First-principles data

Within DFT-PBEsol, actinium trichloride (No. 176) is found to have a volume of 28 Å^3/atom. Experimentally, AcCl3 (P63/m) has a volume of 28.74 Å³/atom (diffraction).

Within rSCAN, ordered Ba₀.₅Sr₀.₅ZrO₃ (No. 123) (at 3 GPa) is found to have a volume of 14 Å^3/atom.

Within DFT-PBEsol, CoZn₅O₆ (No. 156) (+1% biaxial strain in the (0001) plane) is found to have a volume of 12 Å^3/atom.

Within SevenNet-0 (machine-learned potential), AlSb (P63/mmc) is found to have a volume of 24 Å^3/atom. In the lab, AlSb (F-43m) shows a volume of 28.86 Å³/atom (diffraction).